Simulation summary

## Ge$_2$SiN$_4$ [P2$_1$/m, monoclinic], neutral vacant silicon site
r2SCAN meta-GGA results
total magnetic moment change ΔM upon vacancy formation: 0.00 Bohr magnetons

## CuAu$_7$(SeO$_3$)$_8$ [P$\bar{1}$, triclinic]
optB86b-vdW results
computed bandgap: 0.7 eV

## Y5Si3 [P63/mcm], (0001) surface
r2SCAN meta-GGA results
work function: 2.4 eV
measured: Y5Si3 (P63/mcm): work function = 3.5 eV

## Tl$_2$Sr$_3$Mn$_4$O$_{12}$ [C2/m, monoclinic]
r2SCAN meta-GGA results
bulk modulus: 72 GPa

## YZn [Cmcm, orthorhombic]
r2SCAN meta-GGA results
remark: the magnetic order is undecided
magnetic moment: 0.2 μB per atom

## KSr$_3$N$_6$ [P4/nmm, tetragonal]
r²SCAN+rVV10 results
bulk modulus: 34 GPa

## Bi$_2$Cd$_3$OF$_{10}$ [R$\bar{3}$m, rhombohedral]
r²SCAN+rVV10 results
G: 29 GPa
Young's modulus: 79 GPa

## SrZn$_4$Te$_5$ [P2$_1$3, cubic]
r²SCAN+rVV10 results
bulk modulus: 39 GPa

## KThIr3Ge3 [P4/nmm]
r²SCAN+rVV10 results
heat of formation: -0.6 eV atom⁻¹

## Be$_3$SiPS$_2$Cl$_3$ [C222, orthorhombic]
r²SCAN+rVV10 results
G: 25 GPa
Young's modulus: 61 GPa

## Cu$_4$TaW$_3$O$_{16}$ [P1, triclinic]
r2SCAN meta-GGA results
remark: the magnetic order is undecided
maximum local magnetic moment: 0.88 Bohr magnetons
magnetic polarization J: 0.04 T
Fermi-level spin polarization magnitude: 95 %
energy change from FM to the most stable non-FM ordering: -8 meV per magnetic atom

## CuTaO$_3$ [P$\bar{1}$, triclinic]
r2SCAN meta-GGA results
crystal density: 7.58 g cm⁻³
cohesive energy: 6.29 eV atom⁻¹